Calculations on rock-salt YS (Fm-3m) with MACE-MPA-0 (machine-learned potential) yield a volume of 21.3 Å3/atom. Experimentally, it has a volume of 20.65 Å³/atom (diffraction).

Calculations on hexagonal In2SeS (P-6m2, #187) (-1.5% biaxial strain in the (0001) plane) with PET-OMat-S+D3(BJ) (machine-learned potential) yield a volume of 27.3 Å3/atom.

Calculations on monoclinic Ti3CuAl2 (P2/m, #10) with EAM (force field) yield a G_VRH of 32.71 GPa, a Hill-averaged Young's modulus of 88.44 GPa, a Poisson's ratio (Hill) of 0.352, a longitudinal sound velocity v_l (polycrystalline) of 5.711 km/s, a polycrystalline transverse sound velocity of 2.730 km/s and a Debye temperature from elastic constants of 359.3 K.

Calculations on tetragonal Cd2SeTe (P-4m2, #115) with SCAN yield an E − E(P3m1) of -5.98 meV/atom.

With TPSS, we obtain for tetragonal TiTaN2 (P4/mmm, #123) a density of states N(E) averaged over approximately E_F ± 0.2 eV of 0.444 states/eV per atom.

With PBEsol, we obtain for tetragonal KCuH3 (I4/mcm, #140) (+2.4% uniaxial strain along [110]) (remark: doubtful: the cells may differ in a second way, such as a distortion that only some of them made, so their differences needn't come from the stated change) a nearest-neighbor distance averaged over all atoms of 1.813 Å.

With SevenNet-l3i5 (machine-learned potential), we obtain for monoclinic RhCo3 (P21/m, #11) a heat of formation of 0.00 eV per atom.

Calculations on tetragonal Sr2HfSnO6 (P4/mbm, #127) with SevenNet-l3i5 (machine-learned potential) yield a volume of 13.8 Å3/atom.

Calculations on monoclinic InLiS (C2/m, #12) with PBE yield a density of states N(E) averaged over approximately E_F ± 0.4 eV of 0.141 states/eV per atom.

With PBE, we obtain for orthorhombic KLiPdBr4 (Pmmm, #47) a volume of 31.1 Å3/atom.

With PBE+D3(BJ), we obtain for monoclinic As2Sb2SeTe5 (Pm, #6) (-0.5% biaxial strain in the (001) plane) a lattice parameter along the a axis of 7.086 Å, a unit-cell parameter b of 4.098 Å, a lattice constant c of 10.01 Å, a theoretical density of 6.519 g/cm3, a nearest-neighbor distance averaged over all atoms of 2.849 Å and a shortest As nearest-neighbour distance of 2.595 Å.

With PBE, we obtain for trigonal MoRu3 (P3m1, #156) a calculated energy gap of 0.00 eV.